At the DFT-PBEsol level, MnFeGa4O8 (F-43m) (uniaxial strain ∥ [110]: -3.6%) (remark: not the ground state) shows a density of 5.850 g/cm³, a mean distance to the nearest neighbour of 1.982 Å, a shortest distance from O to its first shell of neighbours of 1.974 Å, a longest distance from O to its first shell of neighbours of 2.036 Å and a mean transverse strain of 1.169 %. According to PBE+D3(BJ), ZnGeN2 (zinc germanium dinitride) (P-6m2) has a density of 5.329 g/cm³, a mean distance to the nearest neighbour of 1.877 Å, a lattice constant a of 3.252 Å, a lattice constant c of 5.651 Å and a mean distance from the Ge site to its 3 nearest neighbours of 1.877 Å. According to PBE+D3(BJ), Nb4S3Se3Te2 (P3m1) has a density of 6.272 g/cm³, a mean distance to the nearest neighbour of 2.570 Å, a lattice constant a of 3.417 Å, a lattice constant c of 25.13 Å and a mean distance from the Nb site to its 6 nearest neighbours of 2.595 Å. At the DFT-PBEsol level, InAl6Sb5As2 (Imm2) shows a density of 4.366 g/cm³, a mean distance to the nearest neighbour of 2.608 Å, a lattice constant a of 4.300 Å, a lattice constant b of 4.312 Å, a lattice constant c of 42.47 Å and a mean distance from the Sb site to its 4 nearest neighbours of 2.668 Å. According to DFT-PBE, CuIn (Pm-3m) has a density of 8.273 g/cm³, a mean distance to the nearest neighbour of 2.854 Å, a lattice constant a of 3.296 Å and a mean distance from the Cu site to its 8 nearest neighbours of 2.854 Å. At the PBE+D3(BJ) level, VW3S4Se4 (P3m1) shows a density of 7.872 g/cm³, a mean distance to the nearest neighbour of 2.435 Å, a lattice constant a of 3.215 Å, a lattice constant c of 24.66 Å and a mean distance from the V site to its 6 nearest neighbours of 2.411 Å. At the DFT-PBE level, ordered Cs0.8K0.2F (C2/m) shows a density of 4.115 g/cm³, a mean distance to the nearest neighbour of 2.903 Å, a lattice constant a of 14.06 Å, a lattice constant b of 4.222 Å, a lattice constant c of 10.41 Å and a β of the conventional cell of 119.6 °. According to DFT-PBE, Nb5C6 (P6_3/mcm) has a density of 6.766 g/cm³, a mean distance to the nearest neighbour of 2.208 Å, a lattice constant a of 5.502 Å, a lattice constant c of 10.05 Å and a mean distance from the C site to its 5 nearest neighbours of 2.212 Å. According to DFT-PBE, WReO6 (P4/mmm) has a density of 7.014 g/cm³, a mean distance to the nearest neighbour of 1.893 Å, a lattice constant a of 3.806 Å, a lattice constant c of 7.616 Å and a mean distance from the Re site to its 6 nearest neighbours of 1.894 Å. According to rVV10, 1T-chromium ditelluride has a density of 6.379 g/cm³, a mean distance to the nearest neighbour of 2.723 Å, a lattice constant a of 3.871 Å, a lattice constant c of 6.164 Å and a mean distance from the Cr site to its 6 nearest neighbours of 2.723 Å. When it is measured, a = 3.796, c = 6.026 Å (1.6 K, neutron powder diffraction). According to DFT-PBEsol, TaSi5C6 (P3m1) has a density of 4.934 g/cm³, a mean distance to the nearest neighbour of 1.911 Å, a lattice constant a of 3.130 Å, a lattice constant c of 15.61 Å and a mean distance from the Ta site to its 4 nearest neighbours of 2.058 Å. At the DFT-PBEsol level, TiNbO4 (R-3m) shows a density of 5.867 g/cm³, a mean distance to the nearest neighbour of 2.098 Å, a lattice constant a of 3.465 Å, a lattice constant c of 16.72 Å and a mean distance from the Nb site to its 8 nearest neighbours of 2.104 Å. At the PBE+D3(BJ) level, ZrSSe (P6_3mc) shows a density of 4.878 g/cm³, a mean distance to the nearest neighbour of 2.614 Å, a lattice constant a of 3.604 Å, a lattice constant c of 12.24 Å and a mean distance from the Zr site to its 6 nearest neighbours of 2.640 Å. According to DFT-PBE, HgMnSi (F-43m) (remark: not the ground state) has a density of 7.690 g/cm³, a mean distance to the nearest neighbour of 2.709 Å, a lattice constant a of 6.257 Å and a mean distance from the Hg site to its 8 nearest neighbours of 2.709 Å. At the PBE+D3(BJ) level, NbSnS4 (P3m1) shows a density of 4.556 g/cm³, a mean distance to the nearest neighbour of 2.520 Å, a lattice constant a of 3.502 Å, a lattice constant c of 11.66 Å and a mean distance from the Nb site to its 6 nearest neighbours of 2.501 Å. At the DFT-PBEsol level, Sc2FeAlO6 (R3) shows a density of 4.313 g/cm³, a mean distance to the nearest neighbour of 1.937 Å, a lattice constant a of 5.132 Å, a lattice constant c of 13.61 Å and a mean distance from the Sc site to its 6 nearest neighbours of 2.115 Å. At the DFT-PBEsol level, CuPt-ordered In0.5Ga0.5Sb shows a density of 5.623 g/cm³, a mean distance to the nearest neighbour of 2.695 Å, a lattice constant a of 4.468 Å, a lattice constant c of 21.94 Å and a shortest distance from Ga to another atom of 2.647 Å. At the DFT-PBE level, KAu3O2 (P-3m1) (remark: doubtful) shows a density of 7.254 g/cm³. At the DFT-PBEsol level, HgSiO3 (C2/m) shows a density of 7.871 g/cm³, a mean distance to the nearest neighbour of 1.829 Å, a lattice constant a of 14.53 Å, a lattice constant b of 2.798 Å, a lattice constant c of 5.898 Å and a β of the conventional cell of 103.1 °. According to DFT-PBEsol, SnGa (P6_3mc) has a density of 5.652 g/cm³, a mean distance to the nearest neighbour of 2.608 Å, a lattice constant a of 4.030 Å, a lattice constant c of 7.874 Å and a mean distance from the Ga site to its 4 nearest neighbours of 2.661 Å. According to DFT-r2SCAN, CaPd2As2 (I4/mmm) has a density of 7.054 g/cm³, a mean distance to the nearest neighbour of 2.650 Å, a lattice constant a of 4.302 Å, a lattice constant c of 10.24 Å and a mean distance from the Ca site to its 18 nearest neighbours of 3.377 Å. Experiment gives it a = 4.299, c = 10.102 Å. According to DFT-r2SCAN, Ta2ReMoP4 (P3m1) has a density of 10.63 g/cm³, a mean distance to the nearest neighbour of 2.471 Å, a lattice constant a of 3.282 Å, a lattice constant c of 12.85 Å and a mean distance from the Re site to its 6 nearest neighbours of 2.440 Å. According to DFT (LDA), Mo2Ni (Fm-3m) has a density of 9.231 g/cm³, a mean distance to the nearest neighbour of 2.446 Å, a lattice constant a of 5.650 Å and a mean distance from the Ni site to its 8 nearest neighbours of 2.446 Å. According to DFT-PBE, ordered Sc0.5Ga0.5N (R-3m) has a density of 5.554 g/cm³, a mean distance to the nearest neighbour of 2.190 Å, a lattice constant a of 3.128 Å, a lattice constant c of 30.21 Å and a mean distance from the Ga site to its 6 nearest neighbours of 2.175 Å.